{"formula": "2H-WSe2", "sg": "P63/mmc", "expt.": "WSe2 (monolayer, P63/mmc): hole mass = 0.45 m_e (monolayer, temperature dependence of Shubnikov-de Haas oscillation amplitude)", "xc": "LDA", "harmonic mean of the directional hole effective masses [m_0]": 0.849}
{"formula": "Sr2HfTiO6", "sg": "P4/mmm", "xc": "r²SCAN", "remark": "doubtful", "harmonic mean of the directional hole effective masses [m_0]": 1.237}
{"formula": "YInGa₄Al₂N₈", "sg": "Pm", "case": "+2.4% strain along the [100] axis, no transverse cell relaxation", "xc": "PBE", "harmonic mean of the directional hole effective masses [m_0]": 0.853}
{"formula": "GeSi₂N₄", "sg": "Pm", "case": "[010]–[100] shear strain: +1.5%", "xc": "GFN1-xTB (tight binding)", "harmonic mean of the directional hole effective masses [m_0]": 1.983, "E_strained − E_unstrained [meV atom⁻¹]": 0.519, "shear stress τ [GPa]": 0.938}
{"formula": "ordered Al₀.₇₅Ga₀.₂₅As", "sg": "P4̄3m", "case": "+1.5% (111) biaxial strain", "xc": "PBEsol+D3(BJ)", "harmonic mean of the directional hole effective masses [m_0]": 0.157}
{"formula": "ScAlTa₂O₈", "sg": "P2", "xc": "rSCAN", "harmonic mean of the directional hole effective masses [m_0]": 1.905}
{"formula": "rutile HfO₂", "sg": "P4₂/mnm", "xc": "PBE", "harmonic mean of the directional hole effective masses [m_0]": 2.053}
{"formula": "Ga₃P₂As", "sg": "Imm2", "xc": "PBEsol+SOC", "harmonic mean of the directional hole effective masses [m_0]": 0.144}
{"formula": "ordered CuGa₀.₅In₀.₅O₂", "sg": "P3̄m1", "xc": "PBE+U", "remark": "doubtful", "harmonic mean of the directional hole effective masses [m_0]": 2.216}
{"formula": "ordered Cd₀.₅Hg₀.₅S₀.₅Te₀.₅", "sg": "P2", "case": "+3% biaxial (100) strain at constant perpendicular cell length", "xc": "PBE", "harmonic mean of the directional hole effective masses [m_0]": 0.889, "average of the two in-plane principal stresses (tension taken as positive) [GPa]": 1.803}
{"formula": "ordered Sn₀.₅Si₀.₅TiO₄", "sg": "Cmm2", "xc": "PBE", "harmonic mean of the directional hole effective masses [m_0]": 1.865}
{"formula": "Sc₃Al₂InN₆", "sg": "P1̄", "case": "ordered, space group P1̄, 43% unlike pairs", "xc": "PBEsol", "harmonic mean of the directional hole effective masses [m_0]": 0.473, "relative energy E_rel (reference: Cm ordering) [meV atom⁻¹]": -3.799}
{"formula": "GaAlSb2", "sg": "Cm", "xc": "RPBE", "harmonic mean of the directional hole effective masses [m_0]": 0.091}
{"formula": "Mg4SnGeSi2N8", "sg": "P1", "xc": "PBE", "harmonic mean of the directional hole effective masses [m_0]": 1.818}
{"formula": "ordered LiTa₀.₅Nb₀.₅O₃", "sg": "C2", "xc": "PW91", "remark": "doubtful", "harmonic mean of the directional hole effective masses [m_0]": 1.456}
{"formula": "cubic RbNiF3", "sg": "Pm-3m", "xc": "PBE", "remark": "doubtful", "harmonic mean of the directional hole effective masses [m_0]": 9.242}